Simulation summary

GGA-PBEsol gives Ta4Ni3 [P6/mmm] a density of states within about 0.2 eV of the Fermi energy of 0.892 states/eV per atom, a G_VRH of 125.6 GPa, a Young's modulus E in the Hill approximation of 318.6 GPa, an elastic stiffness constant C11 of 425.6 GPa, an elastic stiffness constant C12 of 135.5 GPa and an elastic stiffness constant C13 of 121.8 GPa.
SCAN predicts that RuW3CN3 [P-6m2] has a density of states within about 0.2 eV of the Fermi energy of 0.493 states/eV per atom.
GGA-PBEsol gives ReMn2Ga [Fm-3m] (remark: without LO-TO splitting) a highest Γ-point phonon frequency of 314 cm-1.
PET-OMat-S+D3(BJ) (machine-learned potential) predicts that Na2LiTaS4 [P-42m] (+1% uniaxial strain along [100]) has an E(ε) − E(0) of 0.304 meV/atom and a σ (uniaxial, tension positive) of 0.275 GPa.
r²SCAN+D3(BJ) gives TiSnPtSe6 [P3m1] a unit-cell edge length a of 3.704 Å, a c lattice constant of 17.61 Å, a density of 6.628 g/cc, a nearest-neighbor distance averaged over all atoms of 2.590 Å, a shortest bond length from Sn to its first coordination sphere of 2.677 Å and a maximum distance from Sn to its first-shell neighbors of 2.681 Å.
GGA-PBEsol predicts that ScAuAg [I4mm] (+1% uniaxial strain along [110]) has a calculated band gap E_g of 0.00 eV.
SG4 gives AlB4P3As2 [R3m] (at 6 GPa) a V/N of 13.2 Å^3/atom.
PBEsol+DMFT predicts that L12 Fe3Ge has a largest local d moment surviving at long times in the paramagnet of 1.747 Bohr magnetons, a max. instantaneous d moment of 2.305 Bohr magnetons and a quasiparticle mass enhancement of 4.663.
r2SCAN meta-GGA predicts that Ta2CuPdAl2 [C2/m] has a unit-cell edge length a of 8.599 Å, a b-axis length of 5.108 Å, a c lattice constant of 4.987 Å, a density of 10.88 g/cc, a nearest-neighbor distance averaged over all atoms of 2.631 Å and a lattice parameter β (conventional cell) of 125.2 deg.
HISS predicts that Cd2SnSiAs4 [I-4] has a V/N of 25.7 Å^3/atom.
DFT-LDA gives YRbO2 [R-3m] an E_form of -2.79 eV per atom.
r2SCAN meta-GGA predicts that KLuO2 [P6_3/mmc] (+2.25% shear strain between [1-100] and [11-20]) (remark: without LO-TO splitting) has a highest Γ-point phonon frequency of 511 cm-1.
GGA-PBEsol gives AuIn2Sn [I-4m2] an E_form of 0.00 eV per atom.
HISS gives ordered AlP0.2As0.8 [R3m] a calculated band gap E_g of 2.36 eV.
GGA-PBEsol gives K2Li4LaAcAs4 [C2/m] a mean K–neighbor distance (12 nearest neighbors) of 3.455 Å.
r2SCAN meta-GGA predicts that MgCd2Sc6Zn3 [Cmmm] has a V/N of 20.3 Å^3/atom.
WC gives Sc2CaSnO6 [R3] an electron band mass of 0.56 m_0.
HSE06 hybrid DFT predicts that C54 TiSi2 [Fddd] (-1.2% uniaxial strain along [100]) has a calculated band gap E_g of 0.00 eV. In experiments on unstrained TiSi2 (face-centred orthorhombic, Fddd), the band gap is 0 eV (a metal, no gap).
GGA-PBEsol gives diindium trisulfide (In2S3) [R-3] a V/N of 22.8 Å^3/atom. Experimentally, In2S3 (R-3c) has a volume of 21.83 Å³/atom (diffraction).
MACE-MPA-0 (machine-learned potential) predicts that wurtzite zinc monoxide (+1.2% biaxial strain in the (10-10) plane) has an E(ε) − E(0) of 1.981 meV/atom and a mean in-plane stress (negative in compression) of 2.131 GPa.
GGA-PBEsol gives LiCaN [P4_2/mmc] a calculated minimum direct band gap of 1.651 eV.
OFR2 predicts that Hf2RuN3 [I4/mmm] has a V/N of 11.0 Å^3/atom.
r2SCAN meta-GGA gives LuNi4Au [F-43m] an E_form of -0.38 eV per atom.
GGA-PBEsol predicts that Nb4InGaC2 [P-6m2] has a density of states within about 0.2 eV of the Fermi energy of 0.437 states/eV per atom, a G_VRH of 110.4 GPa, a Young's modulus E in the Hill approximation of 275.9 GPa, an elastic stiffness constant C11 of 323.2 GPa, an elastic stiffness constant C12 of 91.12 GPa and an elastic stiffness constant C13 of 132.5 GPa.